DFT results

According to PBE+D3(BJ), InTe in P6₃/mmc, #194 (at 1.5 GPa) has a calculated lowest direct bandgap of 0.461 eV. As measured, InTe (P63/mmc) has a band gap of 1.8 eV (film, 2 layers, scanning tunnelling spectroscopy).

According to DFT (PBEsol), ordered Ba₀.₇₅Sr₀.₂₅Te in Pm3̄m, #221 (+2% uniaxial strain along [110]) (remark: without LO-TO splitting) has a highest optical phonon frequency at Γ of 112 cm⁻¹.

According to r2SCAN meta-GGA, B3 BeS (-3% uniaxial strain along [001], other dimensions held) has a static relative permittivity of 6.9.

According to RPBE, a freestanding sheet of MoS₂ (+1.2% biaxial strain in its plane) (remark: without LO-TO splitting) has a highest optical phonon frequency at Γ of 443 cm⁻¹.